Compound & Symmetry & System & Method & Remark & Result & lab value \\
\hline
TiO2 & Pnma & - & MACE-MPA-0 (machine-learned potential) & doubtful & volume 17.3 Å³ per atom & TiO2 (P42/mnm): volume = 10.39 Å³/atom (diffraction) \\
tetragonal CsRbCa2Cl6 & P4/mmm & - & PET-OMat-S (machine-learned potential) & without LO-TO splitting & top optical phonon 250 cm⁻¹ & - \\
orthorhombic MoSiO4 & Cmmm & on the lattice of MoGeO4 & PBE & - & net moment 0.00 μB per atom & - \\
tetragonal Na2BaNBr & P4/mmm & - & PBEsol & - & density 3.732 g/cm³; mean distance to the nearest neighbour 2.651 Å; lattice constant a 4.785 Å; lattice constant c 5.388 Å; mean distance from the Br site to its 12 nearest neighbours 3.530 Å & - \\
tetragonal ZrSiS (zirconium silicon sulfide) & P4/nmm & -1% biaxial strain in the (001) plane & MACE-MPA-0 (machine-learned potential) & - & lowest optical phonon at the zone centre (negative if imaginary) 143.2 cm⁻¹ & - \\
SiSn & Pmma & -2.4% biaxial strain in the (001) plane & SCAN & doubtful & lowest optical phonon at the zone centre (negative if imaginary) 80.75 cm⁻¹ & - \\
orthorhombic YScInN3 & Cmmm & - & PBEsol & - & volume 12.8 Å³ per atom & - \\
trigonal LaLuO3 (lanthanum lutetium oxide) & P3m1 & - & PBEsol & - & shear modulus (Hill average) 30.28 GPa; Young's modulus (Hill average) 84.61 GPa; elastic constant C11 225.1 GPa; elastic constant C12 157.6 GPa; elastic constant C13 90.86 GPa & - \\
cubic CaSi2 (calcium disilicide) & Fm-3m & - & r2SCAN & - & density 2.200 g/cm³; mean distance to the nearest neighbour 2.868 Å; lattice constant a 6.623 Å; shortest distance from Ca to another atom 2.868 Å & CaSi2 (C12, R-3m): density = 2.5 g/cm³ \\
α-tin & - & - & AM05 & - & Poisson's ratio (Hill average) 0.262; Vickers hardness (empirical estimate) 3.448 GPa; longitudinal speed of sound in a polycrystal 3.577 km/s; transverse speed of sound in a polycrystal 2.030 km/s; elastic Debye temperature 204.3 K & Debye temperature = 210 K (gray); Sn (I41/amd): Vickers hardness = 7 kgf/mm² (microhardness), transverse speed of sound = 1.67 km/s (polycrystal, 295 K); Sn (phase not stated): longitudinal speed of sound = 3.32 km/s (bulk (plate) velocity); Sn (tetragonal, I41/amd): Poisson's ratio = 0.33 (298 K) \\
AlInSiGeO7 & P1 & - & MACE-MPA-0 (machine-learned potential) & - & bulk modulus 152 GPa & - \\
AlB2-type VB2 & P6/mmm & - & r2SCAN & - & energy of formation -0.77 eV per atom & formation enthalpy = -203.9 kJ/mol (hexagonal) \\
orthorhombic Fe5Co2Pd2Ni & Amm2 & +1% uniaxial strain along [100] & PBEsol & - & volume 12.0 Å³ per atom & - \\
monoclinic Hf2Zr2Se5Te3 & Pm & - & r2SCAN & - & density of states within about 0.4 eV of the Fermi level 0.162 states/eV per atom & - \\
monoclinic TiNbS4 & P21/c & - & PET-OMat-S (machine-learned potential) & - & volume 19.7 Å³ per atom & - \\
hexagonal Au2Cu & P63/mmc & - & LDA & - & density of states within about 0.2 eV of the Fermi level 0.290 states/eV per atom & - \\